Calculated properties

Crystal; Symmetry; System; Theory; Calculated E_gap [eV]; measured
Ti4InSnC2; P-6m2; -; hybrid DFT (HSE06); 0.00; -
La2PdNiPb2; P-6m2; -; hybrid DFT (HSE06); 0.00; -
RbZn4P3; R-3m; -; HSE12; 1.30; -
ZnSc2Se4; R3m; on the lattice of ZnIn2Se4; rev-vdW-DF2; 0.23; unstrained ZnSc2Se4 (Fd-3m): band gap 1.35 eV (powder, diffuse reflectance)